## AsPrTe [Pnma]
r²SCAN+rVV10 results
volume: 27.6 Å³/atom
experimental value: volume 26.90 Å³/atom (153 K, diffraction)

## MnFe4Ge [Cmmm]
r²SCAN results
volume: 12.3 Å³/atom

## CuGaSeTe [Cc]
r²SCAN results
volume: 24.5 Å³/atom

## Ga3Zr2 [Fdd2]
GGA-PBEsol results
volume: 17.6 Å³/atom
experimental value: volume 17.85 Å³/atom (diffraction)

## zinc-blende mercury selenide
r²SCAN+rVV10 results
volume: 29.0 Å³/atom
experimental value: volume 28.07 Å³/atom (diffraction)

## Bi2O2(SO4) [C2/c]
HSE results
volume: 13.3 Å³/atom

## TaTe5 [Cmcm]
r²SCAN+rVV10 results
volume: 31.5 Å³/atom

## CuKSc2Se4 [Cmcm]
r²SCAN+rVV10 results
volume: 22.7 Å³/atom